Simulation summary

ordered BiSbS0.5Te0.5Se2 [Pm] by LDA -> computed smallest direct gap 0.378 eV
CdHgZnS3 [Imm2] by LDA -> computed smallest direct gap 0.565 eV
ZnWO4 [P2/c], (001) surface, 10.0 Å film by HSE06@PBE -> computed smallest direct gap 5.375 eV
orthorhombic ZnSb [Pbca] by HSE06@PBE -> computed smallest direct gap 0.797 eV
BiSbSeTe2 [P2/m], sheet, 2 layers by HSE06 -> computed smallest direct gap 0.861 eV
Al2NP [P-4m2] by PBEsol -> computed smallest direct gap 1.648 eV
ordered GeSe0.5Te0.5 [Cm], (010) surface, 8.1 Å film by HSE06 -> computed smallest direct gap 1.445 eV
M'-YTaO4 [P2/c], (010) surface, 11.1 Å film by PBE -> computed smallest direct gap 4.186 eV [observed: bulk YTaO4 (C2/c): band gap = 5.0 eV (transmittance)]